Simulation summary

Task: estimate the rev-vdW-DF2 result for PbSe (space group Cmcm).
Answer: lattice parameter a 4.280 angstrom, cell parameter along the b axis 11.99 angstrom, lattice parameter c 4.474 angstrom, density ρ 8.279 g/cm³ and avg. NN distance r_NN 2.847 angstrom
When PbSe (rock salt, Fm-3m) is measured, the density is 8.3 g/cm³ (300 K).

Q: What does PBE+D3(BJ) give for ordered ZrBr2.5Cl1.5 (space group P1, No. 1) ((010)-plane biaxial strain: -1.2%)?
A: The lattice parameter a is 6.292 angstrom, the cell parameter along the b axis is 6.523 angstrom, the lattice parameter c is 7.669 angstrom, the density ρ is 3.782 g/cm³, the avg. NN distance r_NN is 2.487 angstrom and the min. Cl–1NN distance is 2.331 angstrom.

Task: estimate the PBE result for B2AlP2As (space group P3m1, No. 156).
Answer: lattice parameter a 3.484 angstrom, lattice parameter c 8.768 angstrom, density ρ 3.341 g/cm³ and avg. NN distance r_NN 2.044 angstrom

Q: What does r²SCAN give for Mg5Zn2O7 (space group C2/m, No. 12) (uniaxially strained by +3% along [010])?
A: The lattice parameter a is 9.383 angstrom, the cell parameter along the b axis is 4.347 angstrom, the lattice parameter c is 6.621 angstrom, the density ρ is 4.524 g/cm³, the avg. NN distance r_NN is 2.085 angstrom and the min. O–1NN distance is 2.079 angstrom.

Task: estimate the PBEsol result for D023 ZrAl3 (space group I4/mmm, No. 139) ((001)-plane biaxial strain: -1%).
Answer: lattice parameter a 3.945 angstrom, lattice parameter c 17.26 angstrom, density ρ 4.259 g/cm³, avg. NN distance r_NN 2.790 angstrom, min. Al–1NN distance 2.789 angstrom and longest Al bond length in the first coordination shell 3.000 angstrom
In the lab, unstrained ZrAl3 (tetragonal, I4/mmm) shows a density of 4.1 g/cm³. In the lab, unstrained ZrAl3 (DO23, I4/mmm) shows a = 4.02, c = 17.32 Å.

Q: What does PBE+U give for colquiriite-type LiSrCrF6?
A: The lattice parameter a is 5.263 angstrom and the lattice parameter c is 10.53 angstrom.
As measured, LiSrCrF6 (P-31c) has a = 5.17, c = 10.34 Å (powder X-ray diffraction).

Q: What does PBEsol give for ordered Ge1.5SnSi0.5N4 (space group Pm, No. 6) (uniaxially strained by +1% along [100])?
A: The lattice parameter a is 8.252 angstrom, the cell parameter along the b axis is 3.151 angstrom, the lattice parameter c is 8.242 angstrom, the density ρ is 5.274 g/cm³, the avg. NN distance r_NN is 1.836 angstrom and the min. Ge–1NN distance is 1.827 angstrom.

Q: What does PBE+U give for Mg2VF8 (space group I-42m, No. 121)?
A: The lattice parameter a is 4.733 angstrom and the lattice parameter c is 10.49 angstrom.

Q: What does PBE give for In2GaAsSb2 (space group P3m1, No. 156)?
A: The lattice parameter a is 4.492 angstrom, the lattice parameter c is 11.01 angstrom, the density ρ is 5.331 g/cm³, the avg. NN distance r_NN is 2.696 angstrom, the min. Ga–1NN distance is 2.687 angstrom and the longest Ga bond length in the first coordination shell is 2.732 angstrom.

Q: What does PBEsol give for LuAuSn (space group P63mc, No. 186) (at 1.5 GPa)?
A: The lattice parameter a is 4.580 angstrom, the lattice parameter c is 7.170 angstrom, the density ρ is 12.51 g/cm³, the avg. NN distance r_NN is 2.801 angstrom, the min. Sn–1NN distance is 2.746 angstrom and the longest Sn bond length in the first coordination shell is 3.291 angstrom.

Task: estimate the PBEsol result for VSn2 (space group P6422, No. 181) (uniaxially strained by +3.6% along [0001]).
Answer: lattice parameter a 5.174 angstrom, lattice parameter c 7.547 angstrom, density ρ 8.211 g/cm³, avg. NN distance r_NN 2.920 angstrom, min. Sn–1NN distance 2.920 angstrom and longest Sn bond length in the first coordination shell 3.028 angstrom

Q: What does PBEsol give for Mo9PtNiCu (space group P4mm, No. 99)?
A: The lattice parameter a is 3.875 angstrom, the lattice parameter c is 11.59 angstrom, the density ρ is 11.27 g/cm³, the avg. NN distance r_NN is 2.711 angstrom, the min. Cu–1NN distance is 2.718 angstrom and the longest Cu bond length in the first coordination shell is 2.740 angstrom.

Q: What does PBEsol give for TaCo3 (space group R-3m) (+1.2% biaxial strain in the (0001) plane)?
A: The lattice parameter a is 5.151 angstrom, the lattice parameter c is 18.36 angstrom, the density ρ is 12.68 g/cm³, the avg. NN distance r_NN is 2.467 angstrom, the min. Ta–1NN distance is 2.538 angstrom and the longest Ta bond length in the first coordination shell is 2.581 angstrom.
Experimentally, unstrained TaCo3 (α, Cu3Au type, Pm-3m) has a density of 12.25 g/cm³ (X-ray density, metastable phase, X-ray diffraction). Experimentally, unstrained TaCo3 (R-3m) has a = 5.186, c = 18.87 Å (diffraction).

Q: What does PBEsol give for ZnGeN2 (space group R3m) (+1.6% biaxial strain in the (0001) plane)?
A: The lattice parameter a is 3.234 angstrom, the lattice parameter c is 15.63 angstrom, the density ρ is 5.842 g/cm³, the avg. NN distance r_NN is 1.885 angstrom, the min. N–1NN distance is 1.786 angstrom and the longest N bond length in the first coordination shell is 2.083 angstrom.

Task: estimate the PBEsol result for ordered Ba0.5Sr0.5RuO3 (space group Amm2, No. 38).
Answer: lattice parameter a 7.467 angstrom, cell parameter along the b axis 3.247 angstrom, lattice parameter c 10.31 angstrom, density ρ 6.947 g/cm³, avg. NN distance r_NN 2.109 angstrom and min. Ba–1NN distance 2.651 angstrom

Task: estimate the PBEsol result for Sc2InN3 (space group Immm, No. 71).
Answer: lattice parameter a 3.220 angstrom, cell parameter along the b axis 4.539 angstrom, lattice parameter c 9.579 angstrom, density ρ 5.853 g/cm³, avg. NN distance r_NN 2.225 angstrom and min. In–1NN distance 2.270 angstrom

Q: What does PBEsol give for Li2GeWO6 (space group P4/m, No. 83)?
A: The lattice parameter a is 5.162 angstrom, the lattice parameter c is 3.787 angstrom, the density ρ is 6.028 g/cm³ and the avg. NN distance r_NN is 1.976 angstrom.

Task: estimate the PBE result for Ge2N2O (space group Cmc21, No. 36).
Answer: lattice parameter a 9.433 angstrom, cell parameter along the b axis 5.839 angstrom, lattice parameter c 5.178 angstrom, density ρ 4.408 g/cm³, avg. NN distance r_NN 1.805 angstrom and min. Ge–1NN distance 1.781 angstrom
In the lab, it shows a = 9.312, b = 5.755, c = 5.105 Å (diffraction, on the paper's own axes).

Task: estimate the r²SCAN result for Ba2SrTi3O9 (space group Amm2, No. 38) (uniaxially strained by -2.25% along [100]).
Answer: lattice parameter a 3.866 angstrom, cell parameter along the b axis 17.07 angstrom, lattice parameter c 5.724 angstrom, density ρ 5.713 g/cm³, avg. NN distance r_NN 2.057 angstrom and min. Sr–1NN distance 2.679 angstrom

Task: estimate the PBE result for MgAl2ZrO6 (space group R32, No. 155).
Answer: lattice parameter a 5.147 angstrom, lattice parameter c 12.65 angstrom, density ρ 4.558 g/cm³ and avg. NN distance r_NN 1.924 angstrom

Task: estimate the PBE result for CoNiCu (space group I4mm).
Answer: lattice parameter a 2.508 angstrom, lattice parameter c 10.78 angstrom, density ρ 8.876 g/cm³ and avg. NN distance r_NN 2.468 angstrom

Q: What does PBEsol give for Na2MgSe2 (space group Ibam, No. 72) (uniaxially strained by -1.2% along [001])?
A: The lattice parameter a is 7.023 angstrom, the cell parameter along the b axis is 11.38 angstrom, the lattice parameter c is 6.225 angstrom, the density ρ is 3.048 g/cm³, the avg. NN distance r_NN is 2.685 angstrom and the min. Se–1NN distance is 2.564 angstrom.

Task: estimate the PBE result for In3AlGa2P3As3 (space group P31m, No. 157) (P31m ordering, 67% unlike pairs).
Answer: lattice parameter a 7.126 angstrom, lattice parameter c 6.823 angstrom, density ρ 4.586 g/cm³ and avg. NN distance r_NN 2.503 angstrom

Q: What does PBE give for ordered Sr0.5Ca0.5TiO3 (space group P4/mmm, No. 123)?
A: The lattice parameter a is 3.908 angstrom, the lattice parameter c is 7.814 angstrom, the density ρ is 4.444 g/cm³ and the avg. NN distance r_NN is 2.108 angstrom.